{"formula": "orthorhombic BaCuScS3", "sg": "Cmcm, #63", "xc": "r2SCAN meta-GGA", "static ε_r": 17.5}
{"formula": "orthorhombic Nb2B3", "sg": "Cmcm, #63", "xc": "r2SCAN meta-GGA", "G [GPa]": 221, "Young's modulus [GPa]": 528}
{"formula": "MoPt2Si3", "sg": "Pmc21", "xc": "DFT (PBEsol)", "e-ph-limited resistivity at room temperature, minimised over current direction [uOhm cm]": 15.63, "ρ_max/ρ_min over crystal directions": 2.80, "resistivity due to phonon scattering at 77 K, calculated with Ziman's formula [uOhm cm]": 3.15, "phonon-limited TCR at room temperature [% per K]": 0.377, "Drude scattering time τ at room temperature [fs]": 18.4, "unscreened plasma energy ħω_p calculated with the PBEsol functional [eV]": 3.55}
{"formula": "(11-22) hexagonal Sc2Fe3Al surface", "sg": "P6_3/mmc, #194", "xc": "r2SCAN meta-GGA", "vacuum work function [eV]": 3.73}
{"formula": "orthorhombic YWN2", "sg": "Pnma, #62", "case": "temperature: 300, mass of: W, mass: 96.0", "xc": "Boltzmann equation in r2SCAN, with W's mass set to 96", "mean relative phonon linewidth at room temperature (BTE, r2SCAN, one element's mass changed) [%]": 0.49, "relative coherence contribution to the lattice thermal conductivity at room temperature (BTE, r2SCAN, one element's mass changed) [%]": 0.66, "four-phonon contribution to the total scattering rate of heat-carrying phonons at room temperature with one element's mass modified (BTE, r2SCAN) [%]": 2.3, "Λ_50 at room temperature (phonon BTE, r2SCAN, mass of one element changed) [nm]": 64.9}
{"formula": "CsErCdTe3", "sg": "Cmcm", "xc": "r2SCAN meta-GGA", "average volume per atom [Å³/atom]": 37.9, "expt.": "volume 36.59 Å³/atom (293 K, diffraction)"}
{"formula": "(100) monoclinic La2Cu7Ga3 surface", "sg": "P2/m, #10", "xc": "r2SCAN meta-GGA", "surface energy per unit area [J m-2]": 1.32}
{"formula": "rhombohedral Ba3Te2O9", "sg": "R-3c, #167", "xc": "HSE06 hybrid DFT", "calculated minimum direct band gap [eV]": 4.54}
{"formula": "(01-15) rhombohedral YHfZr2N4 surface", "sg": "R3m, #160", "xc": "r2SCAN meta-GGA", "surface energy per unit area [J m-2]": 1.90}
{"formula": "Ca4Rh5P5", "sg": "Cmcm", "xc": "r2SCAN+rVV10", "G [GPa]": 53, "Young's modulus [GPa]": 140}
{"formula": "triclinic TaSbO4", "sg": "P-1, #2", "xc": "DD-RSH-CAM with spin-orbit coupling", "calculated VBM–CBM gap [eV]": 4.34, "expt.": "TaSbO4 (phase not stated): band gap 3.7 eV (powder)"}
{"formula": "cubic Sc4RhIn", "sg": "F-43m, #216", "xc": "DFT (PBEsol)", "mass density [g/cm3]": 5.23, "decomposition energy (negative if stable) [meV atom⁻¹]": 19, "density of states at the Fermi level [per eV per atom]": 0.88}